Q: What does r²SCAN+rVV10 give for rock-salt CaSe (space group Fm-3m)?
A: The theoretical density is 3.83 g cm⁻³ and the cohesive energy Ec is 4.79 eV/atom.
In experiments on CaSe (Fm-3m), the density is 3.8 g/cm³ and the cohesive energy is 191 kcal/mol (298 K).

Task: estimate the G0W0@r²SCAN result for Li3AuS2 (space group P42/mcm) (start: r²SCAN).
Answer: smallest direct quasiparticle gap from G0W0 on top of r2SCAN 3.75 eV and energy difference between the lowest direct and fundamental quasiparticle gaps (G₀W₀, r²SCAN starting point) 0.46 eV

Q: What does PBE give for K3OBr (space group Pm-3m)?
A: The theoretical density is 2.41 g cm⁻³, the formation energy ΔEcp relative to the most competing phases is -5 meV/atom and the cohesive energy Ec is 2.75 eV/atom.

Task: estimate the r2SCAN result for USi₂B₂ (space group C2/m, No. 12).
Answer: theoretical density 7.98 g cm⁻³, cohesive energy Ec 5.69 eV/atom and N(EF) 0.37 per eV per atom

Q: What does HSE06 give for alpha-strontium metatantalate?
A: The calculated band gap is 4.91 eV.
In the lab, it shows a band gap of 4.4 eV (powder, diffuse-reflection absorption spectroscopy).

Task: estimate the r²SCAN+D4 result for Si₄(NH₃)NH₄Br₇ (space group P1, No. 1) (without spin polarization).
Answer: formation energy per atom -0.54 eV/atom

Task: estimate the r²SCAN+U result for FeTiO3 (space group Cc).
Answer: formation energy per atom -2.53 eV/atom
When FeTiO3 (ilmenite, R-3) is measured, the formation enthalpy is -1236.6 kJ/mol, or -2.5633 eV/atom (298.15 K).

Q: What does r2SCAN give for the platinum tin telluride PtSnTe (space group P2₁3, No. 198)?
A: The calculated lowest direct bandgap is 0.44 eV.

Task: estimate the PBE result for PtGeSe (space group Pca2₁, No. 29).
Answer: theoretical density 10.09 g cm⁻³, formation energy ΔEcp relative to the most competing phases -154 meV/atom and cohesive energy Ec 4.52 eV/atom
Measurements on PtGeSe (Pca21) find a density of 10.57 g/cm³ (X-ray density).

Task: estimate the r²SCAN+rVV10 result for lithium thioantimonite (space group R3c, No. 161).
Answer: theoretical density 2.90 g cm⁻³, formation energy ΔEcp relative to the most competing phases 17 meV/atom and cohesive energy Ec 3.50 eV/atom

Q: What does r²SCAN+U give for the lithium cobalt oxide Li₂₁Co₁₁O₃₂ (space group C2, No. 5)?
A: The calculated lowest direct bandgap is 1.36 eV.

Task: estimate the r²SCAN+D4 result for 1T-platinum disulfide.
Answer: formation energy per atom -0.45 eV/atom
Experiment gives PtS2 (P-3m1) a formation enthalpy of -108.8 kJ/mol.

Task: estimate the r²SCAN+U result for the potassium neodymium nickel oxide KNd₂NiO₅ (space group P2₁/c, No. 14) (remark: 4f moments left out; the magnetic order is undecided).
Answer: maximum on-site magnetic moment 0.85 Bohr magnetons, μ0M 0.09 T and E(lowest non-FM order) − E(FM) -0.1 meV per magnetic atom

Task: estimate the PBE result for nickel selenite (space group Pnma, No. 62).
Answer: formation energy per atom -0.71 eV/atom
In the lab, NiSeO3 (phase not stated) shows a formation enthalpy of -135.6 kcal/mol, or -1.176 eV/atom (298 K).

Q: What does r²SCAN+rVV10 give for the thallium thulium bismuth telluride Tl₅Tm₂Bi₃Te₁₀ (space group Cmcm, No. 63)?
A: The theoretical density is 7.78 g cm⁻³ and the formation energy ΔEcp relative to the most competing phases is 36 meV/atom.

Q: What does r2SCAN give for Mn2Th4P3N4 (space group I4/mmm)?
A: The formation energy per atom is -1.53 eV/atom.

Q: What does r2SCAN give for L12 Co₃Pd?
A: The calculated band gap is 0.00 eV.

Task: estimate the r2SCAN result for TiN (space group Pm-3m).
Answer: average volume per atom 11.6 Å^3/atom
Measurements on TiN (Fm-3m) find a volume of 9.49 Å³/atom (diffraction).

Task: estimate the PBE result for NiAs-type titanium monoselenide (space group P6₃/mmc, No. 194).
Answer: K0 113 GPa

Q: What does r²SCAN+rVV10 give for TiNbTe2Se2 (space group P2/m)?
A: The theoretical density is 6.23 g cm⁻³, the formation energy ΔEcp relative to the most competing phases is 44 meV/atom, the cohesive energy Ec is 4.58 eV/atom and the N(EF) is 0.59 per eV per atom.

Q: What does PBE give for ordered NaBr₀.₂Cl₀.₈ (space group I4/m, No. 87)?
A: The calculated band gap is 4.72 eV.

Task: estimate the r²SCAN+rVV10 result for Hg₂GeSe₄ (space group I-4, No. 82).
Answer: energy release (−ΔE) on reactive uptake of O₂ 4.71 eV per molecule and relative mass taken up as O₂ in the first step 4.1 %

Q: What does PBE give for nickel diantimonide (space group Pnnm, No. 58)?
A: The calculated band gap is 0.00 eV.

Q: What does r²SCAN+rVV10 give for Tl₂PoSe₄ (space group C2/m, No. 12)?
A: The K0 is 29 GPa.

Task: estimate the r²SCAN+rVV10 result for WO3 (space group I23).
Answer: formation energy per atom -2.33 eV/atom
In the lab, WO3 (P21/c) shows a formation enthalpy of -199 kcal/mol.

Q: What does r2SCAN give for ordered LiMg₀.₇₅Hg₀.₂₅ (space group R3m, No. 160)?
A: The average volume per atom is 19.1 Å^3/atom.

Q: What does HSE06 give for matlockite-type lead fluorobromide?
A: The calculated lowest direct bandgap is 3.56 eV.

Task: estimate the HSE06 result for potassium hexafluoroprotactinate(V) (space group Fm-3m, No. 225).
Answer: calculated band gap 7.03 eV

Task: estimate the r²SCAN+U+rVV10 result for manganese monobromide (space group C2/m, No. 12).
Answer: calculated lowest direct bandgap 0.76 eV

Q: What does r2SCAN give for the tantalum rhenium beryllium silicide Ta₃Re₃BeSi₂ (space group P-62m, No. 189)?
A: The formation energy per atom is -0.61 eV/atom.

Task: estimate the HSE06 result for the sodium calcium tantalum oxide NaCa₂Ta₃O₁₀ (space group I-4m2, No. 119).
Answer: calculated band gap 3.66 eV

Task: estimate the PBE result for the silver manganese fluoride AgMnF₆ (space group P-1, No. 2).
Answer: calculated lowest direct bandgap 0.24 eV